Relaxed structures from a DFT study of Er on Pb's site in PbZrO3 (Pbam)

They can include metastable forms and reference structures, such as a clean host or a free molecule. Learned potentials proposed many of the starting structures, and made any amorphous part.

A periodic cell (ErO48Pb15Zr16, charge -1), relaxed in r2SCAN:
80
Lattice="-5.9157 0 8.2202 5.9157 0 8.2202 0 11.8259 0" pbc="T T T"
O 0.334 2.665 1.927
Zr -1.392 7.419 2.017
Zr 1.439 4.427 2.062
O 0.064 8.816 2.089
O -0.1 5.765 2.271
O -0.019 11.808 2.6
Er 1.023 1.499 4.029
Pb -1.788 4.471 3.996
O -1.256 1.889 4.084
O 1.69 3.759 4.091
Pb 1.723 7.481 4.094
O -1.682 7.68 4.107
O 1.633 9.987 4.12
Pb -1.22 10.336 4.191
O 2.445 0.669 5.514
O -0.033 0 5.622
O 2.935 5.914 5.72
O -2.976 5.923 5.831
O -2.88 11.792 5.949
O 0.019 5.864 5.955
Zr 4.286 1.398 6.111
Zr -1.522 1.484 6.131
Zr 1.477 4.401 6.13
Zr -1.381 7.341 6.146
Zr 1.684 10.574 6.069
Zr -4.35 10.387 6.16
O 0.251 2.745 6.282
O -0.142 9.004 6.317
O -2.801 3.06 6.372
O 3.253 3.177 6.407
O -3.113 8.74 6.415
O 2.797 8.743 6.505
Pb 4.385 10.37 7.857
Pb -4.724 1.537 8.108
O 1.271 10.746 8.136
O -1.199 1.204 8.194
O 4.718 1.241 8.204
Pb 4.211 4.342 8.209
Pb -1.751 4.367 8.197
O -4.173 4.674 8.233
O 1.765 4.66 8.19
O -1.763 7.031 8.209
O 4.199 6.976 8.212
Pb -4.107 7.531 8.231
Pb 1.727 7.533 8.229
Pb -1.116 10.242 8.155
O -4.602 10.691 8.213
Pb 1.199 1.562 8.263
O -3.008 8.876 9.935
O -0.05 8.885 9.878
O 2.823 8.752 9.979
O 0.215 2.807 10.059
O 3.209 3.125 10.105
O -2.643 3.198 10.058
Zr -1.562 1.425 10.272
Zr 4.379 1.433 10.256
Zr 1.412 4.474 10.252
Zr -1.431 7.407 10.284
Zr -4.42 10.396 10.253
Zr 1.515 10.375 10.296
O 2.922 0.042 10.371
O -0.092 5.85 10.414
O -0.054 11.784 10.506
O -3.228 0.306 10.602
O 2.911 5.943 10.627
O -3.062 5.99 10.641
Pb 1.132 1.546 12.336
O -1.251 1.838 12.303
O 1.59 4.095 12.313
Pb -1.747 4.365 12.28
Pb 1.836 7.39 12.348
O -1.675 7.798 12.316
O 1.493 10.023 12.304
Pb -1.284 10.282 12.586
O 0.093 0.077 14.048
O -0.012 5.914 14.218
Zr 1.416 4.448 14.366
Zr -1.465 7.327 14.381
O -0.219 9.051 14.443
O 0.165 2.83 14.547

A periodic cell (ErO96Pb31Zr32, charge -1), relaxed in r2SCAN:
160
Lattice="0 11.8259 -8.2202 0 -11.8259 -8.2202 -11.8314 0 -8.2202" pbc="T T T"
Zr -10.3 -1.421 -22.566
O -9.097 0.251 -22.348
O -10.157 3.78 -20.555
O -10.272 -1.892 -20.549
Er -10.883 1.574 -20.536
Pb -7.243 -1.562 -20.247
O -9.433 0.643 -19.154
O -5.804 0.095 -18.813
O -11.792 -5.892 -18.644
Zr -10.223 -1.288 -18.588
Zr -7.592 1.383 -18.568
Zr -10.401 -7.396 -18.49
O -11.561 2.698 -18.456
Zr -10.362 4.406 -18.524
O -6.142 -2.769 -18.448
O -9.082 -3.118 -18.211
O -5.784 2.87 -18.245
O -8.628 3.131 -18.186
Pb -7.473 -1.43 -16.826
Pb -4.789 1.527 -16.589
Pb -10.135 -4.335 -16.496
O -4.629 -1.232 -16.462
O -10.528 -1.042 -16.492
O -7.179 1.163 -16.473
Pb -7.612 4.33 -16.451
O -10.121 4.668 -16.46
Pb -10.565 -10.317 -16.429
Pb -7.62 -7.48 -16.44
O -10.084 -7.149 -16.418
O -7.666 -4.809 -16.427
O -1.138 1.15 -16.416
Pb -10.582 1.583 -16.438
O -7.689 7.05 -16.45
Pb -10.054 7.485 -16.386
O -5.716 2.816 -14.676
O -8.965 8.872 -14.727
O -8.584 -8.67 -14.619
O -9.078 -3.116 -14.617
O -3.079 -3.064 -14.637
O -11.596 2.78 -14.561
O -8.638 3.123 -14.577
O -2.718 3.135 -14.59
O -11.514 -9.164 -14.457
Zr -7.458 -10.387 -14.373
Zr -10.38 -7.413 -14.37
Zr -4.507 -7.365 -14.392
Zr -7.344 -4.41 -14.398
O -5.953 -2.966 -14.361
Zr -10.286 -1.454 -14.388
Zr -4.427 -1.482 -14.444
Zr -7.432 1.445 -14.401
Zr -1.559 1.464 -14.397
Zr -4.504 4.444 -14.39
Zr -10.41 4.476 -14.394
Zr -7.338 7.388 -14.374
O -6.008 -5.989 -14.193
O -8.91 0.051 -14.204
O -5.951 5.889 -14.224
O -2.931 -0.02 -14.141
O -8.941 5.985 -14.077
O -2.988 -5.87 -14.028
O -5.89 0.008 -13.985
O -2.988 5.967 -14.026
O -8.915 -5.943 -13.923
O -0.019 0.003 -13.815
Pb -7.632 -7.381 -12.392
Pb -10.036 -4.427 -12.367
Pb -4.136 -4.379 -12.371
Pb -7.042 -1.528 -12.35
Pb -4.728 1.414 -12.358
Pb -10.664 1.492 -12.393
Pb -7.729 4.364 -12.38
Pb -1.798 4.445 -12.372
Pb -4.773 -10.389 -12.327
O -7.164 -10.004 -12.339
O -4.284 -7.732 -12.341
Pb -1.823 -7.337 -12.348
O -7.624 -4.072 -12.318
O -1.62 -4.101 -12.329
O -10.473 -1.819 -12.335
O -4.498 -1.822 -12.312
Pb -1.348 -1.36 -12.327
O -7.225 1.866 -12.343
O -1.331 1.875 -12.331
O -10.173 4.094 -12.335
O -4.3 4.097 -12.339
Pb -4.099 7.377 -12.28
O -7.616 7.77 -12.326
O -4.391 10.043 -12.347
Pb -10.057 7.412 -12.226
O -0.095 -0.026 -10.799
O -8.905 -5.934 -10.702
O -11.824 -0.006 -10.656
O -5.895 0.016 -10.681
O -2.954 5.936 -10.676
O -2.919 -5.932 -10.621
O -8.866 5.915 -10.617
O -5.93 -5.904 -10.46
O -2.955 0.012 -10.483
O -0.006 5.844 -10.474
O -8.858 -0.001 -10.429
O -5.871 5.945 -10.432
Zr -1.511 -10.342 -10.281
Zr -4.509 -7.369 -10.295
Zr -7.365 -4.461 -10.282
Zr -1.392 -4.414 -10.28
Zr -4.373 -1.462 -10.273
Zr -10.288 -1.446 -10.282
Zr -7.432 1.461 -10.289
Zr -1.555 1.489 -10.264
Zr -4.482 4.428 -10.284
Zr -1.382 7.352 -10.298
Zr -4.341 10.363 -10.283
Zr -7.345 7.323 -10.248
O -6.11 -2.824 -10.076
O -11.651 2.824 -10.07
O -8.673 3.091 -10.073
O -2.806 -8.769 -10.032
O -9.069 -3.083 -9.979
O -3.088 -3.06 -9.992
O -0.095 -2.821 -10.014
O -5.736 2.843 -9.999
O -2.754 3.127 -10.045
O -3.129 8.702 -10.046
O -0.169 8.996 -10.001
Pb -1.773 -7.396 -8.28
O -4.132 -7.062 -8.226
O -1.724 -4.81 -8.225
Pb -4.152 -4.346 -8.182
Pb -7.111 -1.585 -8.212
Pb -1.169 -1.551 -8.236
O -4.729 -1.131 -8.246
O -10.651 -1.047 -8.203
O -7.139 1.142 -8.222
O -1.132 1.212 -8.246
Pb -4.731 1.479 -8.154
Pb -1.748 4.437 -8.195
O -4.114 4.819 -8.224
O -1.758 7.039 -8.23
Pb -4.129 7.469 -8.223
Pb -1.212 10.281 -8.248
O -3.052 -3.034 -6.499
O -5.989 -2.918 -6.503
O -0.117 -2.859 -6.512
O -5.728 2.843 -6.444
O -2.75 3.125 -6.41
O -0.116 8.999 -6.423
Zr -1.404 -4.45 -6.171
Zr -1.541 1.476 -6.173
Zr -1.407 7.412 -6.153
Zr -4.397 -1.471 -6.139
O -2.952 0.018 -6.097
O -0.031 -5.996 -5.96
O -0.071 5.857 -6.024
O -5.889 0.036 -5.887
O -0.022 -0.039 -5.816
O -1.597 -4.054 -4.123
Pb -1.199 -1.412 -4.087
O -1.338 1.8 -4.121
O -2.865 -0.048 -2.201

A periodic cell (ErO48Pb15Zr16, charge -1), relaxed in r2SCAN:
80
Lattice="-5.9157 0 8.2202 5.9157 0 8.2202 0 11.8259 0" pbc="T T T"
O -0.148 8.983 1.861
O 0.267 2.704 1.976
Zr -1.393 7.331 2.04
Zr 1.47 4.4 2.057
O -0.001 5.84 2.225
O -0.054 11.805 2.55
Pb -1.209 10.322 4.011
Er 0.97 1.544 4.092
O -1.302 1.861 4.098
O 1.69 3.766 4.096
Pb 1.707 7.473 4.125
O -1.694 7.66 4.079
O 1.616 9.964 4.067
Pb -1.804 4.471 4.176
O -0.001 11.812 5.573
O -3.006 5.917 5.779
O 2.857 5.962 5.768
O 2.741 0.232 5.873
O -0.1 5.764 5.913
O -2.983 0.01 6.043
Zr -1.543 1.417 6.148
Zr 4.36 1.411 6.138
Zr 1.425 4.415 6.126
O 0.046 8.803 6.089
O 0.314 2.66 6.238
Zr -1.406 7.406 6.173
Zr 1.496 10.391 6.154
O -2.722 3.099 6.318
O 3.259 3.176 6.346
O -3.115 8.722 6.421
O 2.886 8.841 6.463
Pb -4.713 1.554 8.15
O -1.201 1.232 8.204
O 4.733 1.212 8.22
Pb -1.717 4.32 8.198
Pb 4.148 4.362 8.2
O -4.171 4.637 8.219
O 1.731 4.663 8.173
O -1.728 6.965 8.199
O 4.137 7.012 8.2
Pb -4.2 7.521 8.184
Pb 1.79 7.522 8.175
O 1.282 10.664 8.194
Pb 1.178 1.515 8.292
Pb 4.802 10.24 8.253
O -4.649 10.736 8.271
Pb -1.543 10.354 8.551
O -3.13 8.732 9.904
O 3.104 3.051 10.026
O -2.675 3.154 9.994
O 2.786 8.718 9.996
O 0.164 2.804 10.089
O -0.232 9.034 10.188
Zr 1.55 10.369 10.244
Zr -1.642 1.378 10.298
Zr 4.367 1.468 10.266
Zr 1.402 4.439 10.26
Zr -1.479 7.314 10.251
Zr -4.242 10.56 10.342
O -0.023 5.901 10.406
O 3.013 11.781 10.432
O 0.08 0.06 10.579
O 2.93 5.901 10.583
O -2.991 5.898 10.682
O -3.484 0.649 10.91
Pb -1.289 10.266 12.049
Pb 1.124 1.544 12.273
O -1.259 1.817 12.325
O 1.583 4.076 12.312
Pb 1.827 7.388 12.283
O -1.683 7.783 12.318
O 1.479 10.009 12.322
Pb -1.761 4.35 12.364
O -0.05 11.767 14.129
O -0.097 5.835 14.218
Zr -1.438 7.393 14.349
Zr 1.51 10.364 14.331
Zr 1.407 4.458 14.374
O 0.217 2.789 14.564
O -0.064 8.874 14.757

A periodic cell (ErO48Pb15Zr16, charge +1), relaxed in HSE06 with forces of up to 0.20 eV/Å left:
80
Lattice="-5.9157 0 8.2202 5.9157 0 8.2202 0 11.8259 0" pbc="T T T"
O -0.146 8.95 1.831
O 0.324 2.646 2.044
Zr 1.438 4.396 2.104
Zr -1.393 7.326 2.085
O -0.04 5.801 2.26
O -0.03 11.807 2.591
Er 0.994 1.513 4.124
O -1.291 1.828 4.136
O 1.682 3.793 4.136
Pb -1.833 4.359 4.119
Pb 1.827 7.37 4.149
O -1.644 7.645 4.136
O 1.317 9.937 4.138
Pb -1.154 10.326 4.151
O -0.017 11.813 5.679
O 2.9 5.903 5.792
O 2.754 0.196 5.861
O -3.017 5.93 5.881
O -0.026 5.811 6.011
O -2.98 0 6.059
Zr -1.557 1.434 6.192
Zr 4.364 1.439 6.183
O 0.317 2.651 6.233
Zr 1.439 4.391 6.168
Zr -1.394 7.319 6.189
Zr -4.373 10.356 6.188
Zr 1.543 10.373 6.155
O -2.721 3.095 6.351
O 3.235 3.128 6.396
O -3.11 8.755 6.446
O 2.839 8.806 6.445
O -0.157 8.957 6.436
O -1.179 1.239 8.238
Pb -4.721 1.519 8.242
Pb 1.196 1.513 8.246
Pb -1.783 4.336 8.249
Pb 4.137 4.338 8.238
O 1.744 4.586 8.225
O -1.768 7.034 8.248
O 4.144 7.029 8.247
Pb -4.116 7.513 8.219
Pb 4.772 10.174 8.214
O 1.202 10.687 8.214
O 4.736 1.239 8.26
O -4.169 4.588 8.27
Pb 1.802 7.511 8.273
Pb -1.153 10.163 8.271
O -4.708 10.69 8.28
O -3.069 8.817 10.048
O 2.81 8.759 10.047
O -0.106 8.879 9.987
O -2.672 3.135 10.1
O 0.258 2.722 10.177
O 3.204 3.107 10.155
Zr -1.561 1.434 10.311
Zr 4.354 1.429 10.299
Zr 1.412 4.438 10.285
Zr -1.415 7.34 10.313
Zr -4.378 10.369 10.341
Zr 1.538 10.35 10.304
O 2.909 0.018 10.433
O -0.072 5.813 10.424
O 2.893 5.934 10.618
O -0.137 11.687 10.577
O -3.182 0.214 10.651
O -3.025 5.91 10.704
Pb 1.122 1.633 12.332
O -1.293 1.777 12.357
O 1.616 4.074 12.356
Pb -1.781 4.371 12.354
Pb 1.857 7.348 12.363
O -1.611 7.694 12.359
O 1.287 10.014 12.357
Pb -1.131 10.379 12.36
O -0.133 11.683 14.147
O -0.063 5.816 14.292
Zr 1.415 4.429 14.425
Zr -1.41 7.337 14.403
O 0.245 2.733 14.552
O -0.105 8.877 14.731

A periodic cell (ErO48Pb15Zr16, net moment 1 μB), relaxed in HSE06 with forces of up to 0.11 eV/Å left:
80
Lattice="-5.9157 0 8.2202 5.9157 0 8.2202 0 11.8259 0" pbc="T T T"
O 0.303 2.689 1.992
Zr -1.381 7.383 2.04
Zr 1.431 4.423 2.079
O -0.048 8.89 2.056
O -0.059 5.807 2.248
O 0.028 0.029 2.61
O -1.304 1.851 4.123
O 1.69 3.812 4.113
Pb -1.845 4.438 4.061
Pb 1.796 7.472 4.055
O -1.679 7.659 4.118
O 1.451 9.99 4.127
Pb -1.124 10.33 4.082
Er 0.999 1.538 4.178
O 2.548 0.478 5.561
O -0.058 11.813 5.695
O 2.903 5.927 5.766
O -3.011 5.948 5.861
O -3.009 0.036 6.023
O -0.026 5.847 5.99
Zr 4.3 1.421 6.139
Zr 1.444 4.441 6.142
Zr 1.601 10.488 6.103
Zr -1.58 1.452 6.161
O 0.301 2.698 6.216
Zr -1.386 7.358 6.151
Zr -4.386 10.37 6.177
O -2.761 3.102 6.363
O 3.248 3.167 6.377
O -3.119 8.78 6.418
O -0.125 8.981 6.383
O 2.814 8.799 6.453
Pb 4.506 10.332 7.962
O -1.171 1.252 8.202
O 4.728 1.266 8.228
Pb -4.739 1.546 8.188
Pb 1.174 1.587 8.236
Pb -1.803 4.352 8.224
Pb 4.153 4.351 8.214
O -4.188 4.639 8.244
O 1.757 4.618 8.196
O 4.164 7.043 8.214
O -1.772 7.081 8.212
Pb -4.093 7.524 8.213
Pb 1.792 7.539 8.222
Pb -1.119 10.218 8.197
O -4.725 10.679 8.223
O 1.226 10.711 8.18
O -3.082 8.818 10.002
O 2.804 8.765 10.011
O -0.127 8.937 9.983
O 0.224 2.797 10.081
O -2.697 3.139 10.053
O 3.199 3.112 10.123
Zr -1.556 1.447 10.28
Zr 4.381 1.456 10.288
Zr 1.409 4.458 10.268
Zr -1.418 7.361 10.276
Zr -4.403 10.391 10.268
Zr 1.551 10.386 10.277
O -0.054 5.863 10.388
O 2.98 11.82 10.401
O -3.104 0.17 10.503
O -3.027 5.94 10.634
O 2.911 5.936 10.614
O -0.057 11.774 10.562
O -1.296 1.842 12.317
O 1.6 4.119 12.331
Pb -1.792 4.371 12.348
Pb 1.862 7.353 12.331
O -1.646 7.737 12.312
O 1.324 10.041 12.314
Pb -1.101 10.313 12.32
Pb 1.088 1.563 12.382
O -0.059 11.818 14.033
O -0.058 5.87 14.252
Zr 1.402 4.455 14.388
Zr -1.439 7.355 14.368
O 0.204 2.784 14.53
O -0.197 8.997 14.54

A periodic cell (ErO48Pb15Zr16, charge -1), relaxed in HSE06:
80
Lattice="-5.9157 0 8.2202 5.9157 0 8.2202 0 11.8259 0" pbc="T T T"
O 0.287 2.697 1.988
Zr -1.386 7.406 2.028
Zr 1.423 4.433 2.074
O 0.001 8.854 2.151
O -0.067 5.805 2.264
O 0.034 0.014 2.616
Pb -1.845 4.47 4.027
Pb 1.757 7.514 4.035
Er 0.96 1.589 4.144
O -1.333 1.833 4.113
O 1.691 3.828 4.111
O -1.694 7.65 4.122
O 1.615 9.996 4.137
Pb -1.163 10.335 4.13
O 2.431 0.652 5.544
O -0.063 11.807 5.682
O 2.927 5.903 5.76
O -2.99 5.916 5.857
O -0.004 5.855 5.996
O -2.939 11.82 6.03
Zr 4.266 1.385 6.123
Zr 1.667 10.569 6.074
Zr -1.569 1.466 6.16
O 0.26 2.729 6.208
Zr 1.445 4.43 6.154
Zr -1.388 7.34 6.154
Zr -4.357 10.375 6.176
O -0.141 8.972 6.343
O -2.803 3.065 6.4
O 3.25 3.17 6.387
O -3.12 8.745 6.421
O 2.797 8.745 6.503
Pb 4.372 10.345 7.833
Pb -4.776 1.542 8.123
Pb -1.076 10.221 8.147
O 1.276 10.705 8.149
O -1.173 1.249 8.199
O 4.702 1.261 8.216
Pb -1.815 4.338 8.242
Pb 4.157 4.318 8.213
O -4.196 4.646 8.246
O 1.752 4.619 8.2
O 4.191 7.011 8.223
O -1.767 7.075 8.221
Pb -4.078 7.541 8.232
Pb 1.755 7.561 8.233
O -4.644 10.623 8.223
Pb 1.161 1.567 8.291
O -0.085 8.913 9.921
O 2.793 8.722 10.025
O -3.075 8.799 10
O 0.191 2.841 10.065
O -2.702 3.126 10.059
O 3.179 3.088 10.108
Zr -1.555 1.42 10.281
Zr 4.369 1.431 10.278
Zr 1.397 4.469 10.273
Zr -1.418 7.389 10.289
Zr -4.409 10.398 10.252
Zr 1.519 10.379 10.317
O -0.051 5.884 10.41
O 2.982 11.809 10.374
O 0.029 0.021 10.505
O -3.093 0.158 10.484
O -3.024 5.937 10.627
O 2.932 5.913 10.635
O -1.275 1.8 12.318
O 1.605 4.117 12.328
Pb -1.801 4.357 12.346
Pb 1.864 7.399 12.324
O -1.69 7.767 12.324
O 1.5 10.056 12.319
Pb 1.097 1.503 12.369
Pb -1.285 10.258 12.612
O 0.071 0.067 14.062
O -0.046 5.885 14.242
Zr 1.399 4.452 14.376
Zr -1.471 7.314 14.39
O -0.235 9.039 14.428
O 0.172 2.819 14.553

A periodic cell (ErO48Pb15Zr16, net moment 1 μB), relaxed in HSE06:
80
Lattice="-5.9157 0 8.2202 5.9157 0 8.2202 0 11.8259 0" pbc="T T T"
O -0.103 8.955 1.779
O 0.319 2.682 1.97
O -0.092 5.795 2.028
Zr -1.409 7.34 2.035
Zr 1.443 4.403 2.126
O -0.072 0.007 2.508
Er 1.056 1.387 4.069
O -1.268 1.873 4.096
O 1.776 3.604 4.102
Pb -1.85 4.334 4.104
Pb 1.591 7.063 4.11
O -1.551 7.616 4.101
O 1.264 10.1 4.1
Pb -1.129 10.342 4.122
O -0.051 0.029 5.68
O 2.922 5.957 5.748
O 2.7 0.282 5.771
O -3.044 5.997 5.883
O -3.016 0.067 6.003
Zr -1.552 1.47 6.149
Zr 1.459 4.398 6.074
Zr 1.554 10.373 6.12
Zr 4.345 1.469 6.152
O -2.712 3.157 6.246
O -0.058 5.827 6.175
Zr -1.397 7.342 6.173
Zr -4.383 10.397 6.161
O 0.286 2.721 6.256
O 3.254 3.172 6.362
O -3.104 8.802 6.375
O 2.933 8.929 6.422
O -0.123 8.982 6.4
Pb -4.15 7.487 8.128
O -1.215 1.27 8.207
O 4.711 1.275 8.215
Pb -4.736 1.537 8.224
Pb 1.185 1.552 8.192
Pb -1.729 4.44 8.214
Pb 4.179 4.434 8.21
O 1.783 4.633 8.168
O -1.802 7.079 8.222
O 4.117 7.074 8.198
Pb -1.144 10.196 8.241
Pb 4.758 10.179 8.191
O -4.678 10.752 8.245
O 1.221 10.753 8.172
O -4.135 4.614 8.26
Pb 1.784 7.478 8.279
O -0.065 8.894 9.886
O 2.843 8.833 10.017
O -2.979 8.93 10.012
O 0.258 2.752 10.13
O -2.624 3.204 10.094
O 3.219 3.172 10.161
Zr 1.417 4.475 10.221
Zr -1.57 1.458 10.265
Zr 4.353 1.462 10.266
O -0.092 5.825 10.289
Zr -1.438 7.393 10.31
Zr -4.373 10.362 10.299
Zr 1.535 10.385 10.259
O 2.868 0.09 10.408
O 2.843 6.022 10.536
O -0.18 11.696 10.526
O -3.242 0.306 10.653
O -3.006 5.957 10.68
Pb 1.119 1.672 12.318
O -1.276 1.825 12.318
O 1.586 4.152 12.319
Pb -1.735 4.314 12.267
O -1.271 7.731 12.32
O 1.258 10.038 12.317
Pb -1.136 10.376 12.327
Pb 1.809 7.37 12.359
O -0.155 11.712 14.108
Zr -1.433 7.385 14.328
Zr 1.418 4.463 14.423
O -0.033 5.876 14.351
O 0.243 2.766 14.508
O -0.073 8.906 14.755

A periodic cell (ErO48Pb15Zr16, charge +1), relaxed in DD-RSH-CAM with forces of up to 0.12 eV/Å left:
80
Lattice="-5.9157 0 8.2202 5.9157 0 8.2202 0 11.8259 0" pbc="T T T"
O -0.175 8.956 1.878
O 0.324 2.661 2.077
Zr 1.431 4.423 2.114
Zr -1.39 7.301 2.085
O -0.035 5.806 2.228
O -0.017 -0.001 2.571
Er 0.977 1.551 4.126
O -1.299 1.815 4.136
O 1.693 3.824 4.135
Pb -1.855 4.303 4.114
O -1.664 7.621 4.137
O 1.297 9.957 4.138
Pb 1.882 7.429 4.151
Pb -1.098 10.28 4.152
O -0.007 0.001 5.7
O 2.904 5.892 5.843
O 2.777 0.172 5.891
O -3.014 5.927 5.935
O -0.022 5.814 6.045
O -2.977 0 6.093
Zr -1.559 1.41 6.185
Zr 4.368 1.408 6.174
O 0.32 2.662 6.197
Zr 1.433 4.416 6.158
Zr -1.389 7.292 6.189
Zr -4.37 10.381 6.191
Zr 1.543 10.391 6.157
O -2.711 3.089 6.324
O 3.239 3.109 6.362
O -3.14 8.75 6.392
O 2.806 8.79 6.388
O -0.185 8.963 6.387
O -1.192 1.364 8.236
Pb -4.764 1.612 8.239
Pb 1.151 1.607 8.25
Pb 4.097 4.25 8.231
O 1.722 4.447 8.224
O -1.751 7.175 8.247
O 4.159 7.165 8.247
Pb -4.074 7.587 8.215
Pb 4.81 10.1 8.21
O 1.211 10.564 8.214
O 4.722 1.362 8.263
Pb -1.822 4.247 8.257
O -4.192 4.45 8.272
Pb 1.843 7.586 8.276
Pb -1.114 10.09 8.275
O -4.701 10.566 8.279
O -0.139 8.894 10.047
O -2.671 3.115 10.135
O -3.102 8.801 10.103
O 2.78 8.753 10.099
O 0.266 2.736 10.211
O 3.213 3.099 10.183
Zr -1.557 1.403 10.319
Zr 4.353 1.403 10.307
Zr 1.409 4.471 10.291
Zr -1.413 7.315 10.314
Zr -4.378 10.386 10.34
Zr 1.54 10.374 10.301
O 2.916 0.015 10.399
O -0.061 5.824 10.396
O -0.125 11.698 10.54
O -3.156 0.186 10.62
O 2.898 5.926 10.566
O -3.016 5.897 10.653
Pb 1.116 1.676 12.333
O -1.284 1.764 12.356
O 1.638 4.091 12.356
Pb -1.822 4.314 12.352
Pb 1.896 7.416 12.364
O -1.64 7.67 12.359
O 1.278 10.041 12.357
Pb -1.078 10.323 12.359
O -0.122 11.693 14.185
O -0.052 5.826 14.319
Zr 1.413 4.462 14.419
Zr -1.408 7.309 14.403
O 0.255 2.745 14.518
O -0.138 8.891 14.672

A periodic cell (ErO48Pb15Zr16, net moment 1 μB), relaxed in DD-RSH-CAM:
80
Lattice="-5.9157 0 8.2202 5.9157 0 8.2202 0 11.8259 0" pbc="T T T"
O 0.305 2.704 2.033
Zr -1.376 7.365 2.038
Zr 1.423 4.444 2.084
O -0.088 8.904 2.118
O -0.047 5.82 2.22
O 0.031 0.034 2.592
Pb -1.864 4.375 4.042
Pb 1.828 7.547 4.013
O -1.306 1.836 4.129
O 1.708 3.868 4.121
O -1.691 7.627 4.122
O 1.401 10 4.135
Pb -1.07 10.261 4.079
Er 1 1.569 4.191
O 2.566 0.454 5.558
O -0.048 0.001 5.733
O 2.915 5.921 5.837
O -3.013 5.946 5.918
O -0.023 5.851 6.03
O -3.008 0.046 6.062
Zr 4.297 1.393 6.141
Zr 1.437 4.469 6.144
Zr 1.596 10.511 6.104
Zr -1.578 1.438 6.156
O 0.305 2.72 6.195
Zr -1.388 7.325 6.153
Zr -4.375 10.399 6.171
O -2.754 3.096 6.336
O 3.257 3.155 6.335
O -0.159 8.979 6.34
O -3.15 8.774 6.36
O 2.825 8.831 6.421
Pb 4.533 10.271 7.903
O -1.188 1.377 8.2
O 4.717 1.385 8.236
Pb -4.784 1.657 8.173
Pb -1.854 4.251 8.241
Pb 4.106 4.269 8.205
O -4.224 4.486 8.244
O 1.736 4.489 8.2
O 4.175 7.14 8.211
O -1.762 7.224 8.213
Pb -4.072 7.619 8.203
Pb 1.843 7.617 8.214
Pb -1.083 10.133 8.205
O -4.713 10.551 8.22
O 1.228 10.588 8.178
Pb 1.129 1.674 8.258
O 0.236 2.81 10.123
O -2.695 3.115 10.099
O -3.131 8.788 10.085
O 2.781 8.756 10.06
O -0.16 8.95 10.05
O 3.219 3.113 10.163
Zr -1.552 1.408 10.279
Zr 4.39 1.441 10.302
Zr 1.412 4.487 10.273
Zr -1.414 7.33 10.273
Zr -4.416 10.409 10.257
Zr 1.566 10.415 10.273
O 2.988 0.002 10.356
O -0.034 5.875 10.36
O -3.082 0.134 10.475
O -0.045 11.779 10.5
O -3.013 5.92 10.566
O 2.921 5.927 10.579
O -1.287 1.818 12.317
O 1.633 4.138 12.332
Pb -1.821 4.303 12.35
Pb 1.905 7.423 12.317
O -1.671 7.71 12.309
O 1.313 10.077 12.309
Pb -1.055 10.229 12.308
Pb 1.074 1.622 12.402
O -0.06 11.818 14.087
O -0.041 5.882 14.273
Zr 1.411 4.49 14.383
Zr -1.437 7.322 14.363
O 0.219 2.795 14.482
O -0.229 9.014 14.475

A periodic cell (ErO48Pb15Zr16, charge -1), relaxed in DD-RSH-CAM with forces of up to 0.12 eV/Å left:
80
Lattice="-5.9157 0 8.2202 5.9157 0 8.2202 0 11.8259 0" pbc="T T T"
Zr -1.421 7.396 2.027
O 0.214 2.78 2.148
Zr 1.4 4.445 2.074
Zr 1.456 10.439 2.054
O -0.048 5.825 2.235
O 0.042 8.761 2.187
O 0.116 0.091 2.539
Pb -1.833 4.424 3.88
Pb 1.615 7.679 3.866
O -1.388 1.713 4.131
O 1.723 3.928 4.125
O -1.693 7.55 4.123
O 1.425 10.027 4.149
Er 0.921 1.699 4.176
Pb -1.082 10.258 4.393
O 2.493 0.567 5.335
O -0.025 11.819 5.841
O 3.003 5.827 5.878
O -2.988 5.912 5.974
Zr 4.217 1.361 6.078
O 0.211 2.784 6.068
O 0.008 5.878 6.114
O -3.204 8.7 6.131
Zr 1.728 10.624 6.084
O -2.909 11.783 6.103
Zr -1.569 1.465 6.173
Zr 1.405 4.447 6.173
Zr -1.407 7.282 6.163
O -0.246 8.997 6.2
Zr -4.388 10.421 6.173
O 3.222 3.113 6.309
O 2.822 8.793 6.327
O -2.854 3.018 6.38
Pb 4.432 10.57 7.81
Pb -4.845 1.666 7.968
Pb 1.812 7.762 8.129
O 1.291 10.311 8.142
O 4.663 1.498 8.221
O -1.207 1.593 8.222
Pb 4.086 4.206 8.18
O 1.725 4.447 8.209
O 4.167 7.199 8.218
O -1.736 7.514 8.215
Pb -4.14 7.809 8.23
Pb -1.08 10.098 8.229
O -4.311 10.166 8.235
Pb -1.862 4.074 8.288
O -4.285 4.393 8.25
Pb 1.149 1.528 8.544
O 0.073 0.04 10.129
O -2.747 3.015 10.136
O 2.782 8.729 10.124
O 2.946 0.024 10.195
O 0.281 2.801 10.226
O 3.199 3.077 10.191
O -0.208 9.019 10.18
Zr -1.573 1.357 10.311
Zr 4.404 1.414 10.291
Zr 1.408 4.546 10.252
O -0.027 5.896 10.297
Zr -1.456 7.302 10.277
O -3.149 8.701 10.303
Zr 1.572 10.389 10.279
O -2.954 11.791 10.391
O -2.949 5.85 10.53
O 2.995 5.833 10.541
O -1.18 1.625 12.312
O 1.631 4.15 12.333
O -1.541 7.669 12.318
Pb -1.129 9.979 12.295
O 1.298 10.186 12.299
Pb 1.131 1.809 12.371
Pb -1.883 4.433 12.433
Pb 1.872 7.536 12.458
O -0.007 5.929 14.295
O 0.194 2.819 14.415
Zr 1.423 4.541 14.401
Zr -1.463 7.339 14.393
O -0.225 9.037 14.387
O 0.041 0.043 14.511
